HfO2 (polar orthorhombic, No. 29) doped with Sc on 12.5% of cation sites and F on 6.25% of anion sites, relaxed lattice parameters and positions (zero stress), one Hf28Sc4O60F4 SQS, no configurational averaging by LDA (remark: not checked against measurements) → lattice parameter a 5.175 Å, unit-cell dimension along the b axis 4.975 Å, cell length c 5.008 Å
layered hexagonal (held flat) Ga0.75Sc0.25N with B on 16.7% of the cation sites, stress-free, one quasi-random Ga28Sc12B8N48 cell by LDA (remark: not checked against measurements) → lattice parameter a 3.243 Å, cell length c 4.787 Å
layered hexagonal phase of Al0.75Sc0.25N with an yttrium cation fraction of 8.33%, constrained to stay flat, wz (0001) in-plane lattice, ε_∥ = -2%, 1 SQS, Al32Sc12Y4N48 by PBEsol (remark: not checked against measurements) → lattice parameter a 3.224 Å, cell length c 4.643 Å
wurtzite ZnO co-doped with Li (4.17% of cation sites) and Y (4.17% of cation sites), relaxed lattice parameters and positions (zero stress), one Zn44Li2Y2O48 SQS, no configurational averaging by LDA (remark: not checked against measurements) → lattice parameter a 3.209 Å, cell length c 5.143 Å
rock salt Al0.67Sc0.33N with compensating vacancies on 2.08% of the cation sites and compensating vacancies on 2.08% of the N sites, relaxed lattice parameters and positions (zero stress), one Al31Sc16N47 SQS, no configurational averaging by r2SCAN → lattice parameter a 4.231 Å
CsCl-type CaPd (Pm-3m) by PBEsol → lattice parameter a 3.467 Å; vs measured: a = 3.518 Å (cP2)
TiO2 (rutile phase, 8-f.u. supercell, 1 Ti replaced with Si), P1 phase, epitaxially strained in the (101) plane to match MoO2, axes of the ideal rutile parent cell by LDA (remark: not checked against measurements) → lattice parameter a 4.601 Å, length of lattice vector b 4.814 Å, unit-cell dimension c 2.856 Å, volume per f.u. 31.58 Å^3, maximum absolute deviation of the lattice angles α, β, γ from 90° 3.1 deg
rhombohedral Ca2GePd3 (R-3m) by r2SCAN → lattice parameter a 5.6154 Å, cell length c 12.3122 Å; vs measured: a = 5.619, c = 12.167 Å (single crystal, single-crystal X-ray diffraction)